Sc2TeS2 [Immm] by diffusion Monte Carlo on cohesion (with LDA's fixed nodes) => DMC cohesive energy 5.11 eV/atom
ZnCoF6 [R-3] by r2SCAN+U => maximum local magnetic moment 0.93 μB, magnetization 0.00 T, lowest energy among non-FM spin configurations, referenced to FM -1 meV per magnetic atom
ZrTi2O (zirconium titanium oxide) [Cmmm] by r2SCAN+DMFT at 600 K with a fixed double counting, paramagnetic => band gap of the paramagnetic state from DMFT 0.0 eV, DMFT mass enhancement 1.11, γ_DMFT per f.u. 6.6 mJ/(mol K²), DMFT instantaneous local magnetic moment 1.56 μB, long-lived local magnetic moment (DMFT) 0.09 μB
Sc2Ti2O7 (scandium titanium oxide) [Fd-3m] by r2SCAN, harmonic => lowest zone-centre optical mode frequency calculated with r2SCAN (negative if imaginary) -122 cm-1, max. phonon frequency at q = 0 (r2SCAN, without NAC) 836 cm-1, min. cell-doubling phonon freq. (r2SCAN, imaginary as negative) -115 cm-1, r2SCAN imaginary soft-mode frequency (most negative value, 0 if none) -122 cm-1, highest phonon frequency calculated with r2SCAN 866 cm-1
LiAlGeSe4 [I-4] by HSE06 => calculated minimum direct band gap 3.28 eV
tau4-FeAl3Si2 [Pbcn] by PBEsol => shear modulus G 85 GPa, Young's modulus E 207 GPa
LiGaO2 [Pna21] by r2SCAN => average volume per atom 10.8 Å3/atom [measured: volume 10.75 Å³/atom (diffraction)]
Sr5(BO3)3Br [C2221] by r2SCAN => compression modulus 77 GPa
BaHgS2 (barium mercury sulfide) [Pmc21] by an optimally tuned hybrid with spin-orbit coupling => calculated band gap 2.35 eV
Sc3RhAl3Si2 (scandium rhodium aluminum silicide) [P-62m] by r2SCAN => formation energy per atom -0.90 eV/atom
Ni2Ge (nickel germanide) [P63/mmc] by PBEsol+DMFT at 600 K with a fixed double counting => proportion of states on the magnetic ions at the poorer edge of the DMFT band gap, defined as 0 if the gap is absent or set by a broad band 0.00 %
intermetallic La3NiSn2 [Pnma] by r2SCAN => compression modulus 53 GPa
VB2O4 [C2/c] by G₀W₀@HSE06 => G0W0/HSE06 lowest spin-allowed direct bandgap 6.13 eV, exchange splitting of the conduction band minimum from G0W0 on top of HSE06 0.00 eV, bandgap from single-shot GW on top of HSE06 6.11 eV, energy separation between spin-up and spin-down valence band maxima from one-shot GW on HSE06 0.00 eV
VWO4 (vanadium tungsten oxide) [Pbcn], (110) facet by r2SCAN => specific surface energy 1.63 J/m^2
intermetallic Mn3Pt5(111) slab [Cmmm] by r2SCAN => specific surface energy 2.04 J/m^2
La3Ni2Ge2 [Immm] by PBEsol => shear modulus G 21 GPa, Young's modulus E 57 GPa
ScAlTe3 (scandium aluminum telluride) [Ama2] by HSE06 => calculated band gap 1.37 eV
Hf3SiO8 [I-42m] by G₀W₀@r2SCAN, before the exciton => calculated QP gap Eg (G₀W₀, no e–h interaction) 6.92 eV
CrB-type TaB(111) slab by PBEsol => specific surface energy 3.52 J/m^2
BaMg2F6 (barium magnesium fluoride) [P4/mmm] by r2SCAN => shear modulus G 29 GPa, Young's modulus E 77 GPa
Li2MgH4 (lithium magnesium hydride) [Pbam], (010) facet by r2SCAN => VBM depth below vacuum 5.95 eV
half-Heusler LiInGe [F-43m] by r2SCAN => compression modulus 50 GPa
pyrochlore Y2Hf2O7 [Fd-3m] by HSE06 => calculated minimum direct band gap 4.81 eV
Ta3Al2Si4 (tantalum aluminum silicide) [Fddd], (031) facet by r2SCAN => specific surface energy 2.17 J/m^2